NaLaZrTiO₆ [P2/m]
functional: MACE-MPA-0 (machine-learned potential)
formation enthalpy: -3.19 eV per atom

VNbCN [P3m1]
functional: DFT-PBEsol
formation enthalpy: -0.75 eV per atom

Sr2NbTiO6 [I4/m]
functional: DFT-r2SCAN
formation enthalpy: -3.30 eV per atom

c-boron nitride
functional: r2SCAN+rVV10
remark: doubtful: it includes the strain energy of another functional's geometry
formation enthalpy: -1.43 eV per atom
measured: formation enthalpy = -266.9 kJ/mol (powder, 298.15 K, fluorine bomb calorimetry)

Cd6SSe3Te2 [P3m1]
functional: PBEsol+D3(BJ)
remark: doubtful: it includes the strain energy of another functional's geometry
formation enthalpy: -0.40 eV per atom

olivine-type LiCdPO₄
functional: DFT-PBEsol
formation enthalpy: -2.12 eV per atom

Ti₃Ta₅C₄ [P3m1]
functional: DFT-PBEsol
remark: doubtful: it includes the strain energy of another functional's geometry
formation enthalpy: -0.55 eV per atom

NbSiC₂ [P3m1]
functional: WC
remark: doubtful: it includes the strain energy of another functional's geometry
formation enthalpy: -0.01 eV per atom

RbCoCrF₆ [C2/m]
functional: PBE+U
formation enthalpy: -2.87 eV per atom

TiGeC2 [P63mc]
functional: DFT (LDA)
formation enthalpy: 0.23 eV per atom

Re₄SeTe₇ [P3m1]
functional: rev-vdW-DF2
remark: doubtful
formation enthalpy: 0.19 eV per atom

Li₅HfNAs₂ [P4/mmm]
functional: DFT-PBEsol
formation enthalpy: -0.78 eV per atom

Cd₂SeTe [R3m]
functional: BLYP
formation enthalpy: -0.61 eV per atom

SrDy₂MnS₅ [I4/mcm]
functional: DFT-PBE
formation enthalpy: -1.98 eV per atom

CoAlNi₂ [R3m]
functional: DFT-PBE
formation enthalpy: -0.10 eV per atom

Nb3TaC4 [R-3m]
functional: DFT-PBEsol
remark: doubtful: it includes the strain energy of another functional's geometry
formation enthalpy: -0.67 eV per atom